## NaBaBi [P6̄2m], +0.75% biaxial strain in the (0001) plane
PBEsol results
lattice parameter a: 8.624 angstrom
lattice parameter c: 5.078 angstrom
mass density: 5.625 g/cc
average nearest-neighbour interatomic distance: 3.400 angstrom
shortest center-to-vertex distance in the Bi coordination polyhedron: 3.283 angstrom
distance from Bi to its farthest first-shell neighbor: 3.627 angstrom
measured: unstrained NaBaBi (P-62m): a = 8.591, c = 5.091 Å (diffraction)

## CuAlTi₂O₆ [R3], +2.4% biaxial strain in the (0001) plane
r²SCAN results
lattice parameter a: 5.134 angstrom
lattice parameter c: 13.23 angstrom
mass density: 4.654 g/cc
average nearest-neighbour interatomic distance: 1.920 angstrom
shortest center-to-vertex distance in the Al coordination polyhedron: 1.908 angstrom
distance from Al to its farthest first-shell neighbor: 1.993 angstrom

## Mn₃Co₃Pt₂ [P4mm], -2.4% uniaxial strain along [110]
PBE results
remark: not the ground state
lattice parameter a: 3.739 angstrom
lattice parameter c: 7.565 angstrom
mass density: 11.49 g/cc
average nearest-neighbour interatomic distance: 2.559 angstrom
shortest center-to-vertex distance in the Mn coordination polyhedron: 2.604 angstrom
distance from Mn to its farthest first-shell neighbor: 2.817 angstrom

## gamma-GaSe [R3m], +1% biaxial strain in the (0001) plane
r2SCAN+D3(BJ) results
lattice parameter a: 3.791 angstrom
lattice parameter c: 23.92 angstrom
mass density: 4.976 g/cc
average nearest-neighbour interatomic distance: 2.449 angstrom
shortest center-to-vertex distance in the Ga coordination polyhedron: 2.430 angstrom
distance from Ga to its farthest first-shell neighbor: 2.468 angstrom
measured: unstrained GaSe (hexagonal, layered): density 5.03 g/cm³; unstrained GaSe (rhombohedral, 12 atoms per hexagonal cell, R3m): a = 3.75, c = 23.91 Å (Se-rich, 52 to 53.5 at.% Se)

## Mo₂Re₂S₅Se₃ [Cm], +2.4% biaxial strain in the (100) plane
PBE+D3(BJ) results
lattice parameter a: 25.00 angstrom
cell length b: 3.232 angstrom
lattice parameter c: 5.630 angstrom
mass density: 7.194 g/cc
average nearest-neighbour interatomic distance: 2.429 angstrom
shortest center-to-vertex distance in the Se coordination polyhedron: 2.510 angstrom

## KInOSe [Pmm2], +1.2% uniaxial strain along [100]
PBEsol results
lattice parameter a: 3.627 angstrom
cell length b: 4.185 angstrom
lattice parameter c: 6.782 angstrom
mass density: 4.015 g/cc
average nearest-neighbour interatomic distance: 2.360 angstrom
shortest center-to-vertex distance in the In coordination polyhedron: 2.132 angstrom

## RhCu [Cmmm], at 3 GPa
r²SCAN results
lattice parameter a: 2.680 angstrom
cell length b: 4.443 angstrom
lattice parameter c: 4.321 angstrom
mass density: 10.75 g/cc
average nearest-neighbour interatomic distance: 2.542 angstrom
shortest center-to-vertex distance in the Cu coordination polyhedron: 2.542 angstrom

## Cu₂FeNiO₄ [P2/c]
PBE+U results
lattice parameter a: 5.995 angstrom
cell length b: 6.089 angstrom
lattice parameter c: 5.271 angstrom
∠(a, c) of the conventional cell: 107.1 degrees

## KNbO3 [P4mm], +1.5% biaxial strain in the (001) plane
LDA results
lattice parameter a: 4.006 angstrom
lattice parameter c: 3.951 angstrom
mass density: 4.713 g/cc
average nearest-neighbour interatomic distance: 2.122 angstrom
shortest center-to-vertex distance in the Nb coordination polyhedron: 1.907 angstrom
distance from Nb to its farthest first-shell neighbor: 2.043 angstrom
measured: unstrained KNbO3 (orthorhombic, Amm2): density 4.617 g/cm³; unstrained KNbO3 (tetragonal, P4mm): a = 3.997, c = 4.064 Å (phase above 224 C)

## ScB5N6 [R32], at 1 GPa
PBE+D3(BJ) results
lattice parameter a: 4.620 angstrom
lattice parameter c: 18.07 angstrom
mass density: 2.729 g/cc
average nearest-neighbour interatomic distance: 1.506 angstrom
shortest center-to-vertex distance in the N coordination polyhedron: 1.382 angstrom
distance from N to its farthest first-shell neighbor: 1.542 angstrom

## Sc₂GaN₃ [P3̄m1]
PBE results
lattice parameter a: 3.161 angstrom
lattice parameter c: 7.588 angstrom
mass density: 5.100 g/cc
average nearest-neighbour interatomic distance: 2.210 angstrom

## HfZrTiN₃ [Imm2], +1.5% uniaxial strain along [100]
PBEsol results
lattice parameter a: 3.182 angstrom
cell length b: 4.433 angstrom
lattice parameter c: 9.343 angstrom
mass density: 9.061 g/cc
average nearest-neighbour interatomic distance: 2.198 angstrom
shortest center-to-vertex distance in the N coordination polyhedron: 2.192 angstrom